DFT results

GaAlNP (space group P3m1), +3% strain along [0001], no Poisson relaxation | DFT (LDA) (remark: without LO-TO splitting) | highest Γ-point phonon frequency 523 cm-1
WMoTe4 (space group P-6m2) | GW (G0W0@PBE) | computed E<sub>g</sub> (direct) 1.263 eV
WSiC<sub>2</sub> (space group P3m1) | DFT-PBEsol | density of states within about 0.2 eV of the Fermi energy 0.337 states/eV per atom
MnCoNiGe (space group F-43m) | DFT-PBEsol | net magnetization 1.12 μB per atom [experiment: MnCoNiGe (alloy, Fm-3m): saturation moment per atom = 1.025 μB (5 K, magnetisation isotherm to 50 kOe)]
CdMgZn<sub>2</sub>Se<sub>4</sub> (space group P-42m), (110) in-plane biaxial strain of +2.4% | SCAN | directionally averaged hole effective mass (harmonic mean) 0.323 m_e
AlSnTe<sub>2</sub> (space group P4/mmm) | DFT-r2SCAN | density of states within about 0.2 eV of the Fermi energy 0.385 states/eV per atom | average electron speed at the Fermi level 6.435 10⁵ m/s
cubic perovskite CsPbBr<sub>3</sub> | GW (G0W0@PBE) | computed E<sub>g</sub> (direct) 2.189 eV
Cd<sub>4</sub>P<sub>6</sub>ICl (space group C2), (010) in-plane biaxial strain of -1.6% | DFT-r2SCAN | effective mass of electrons 0.32 m_e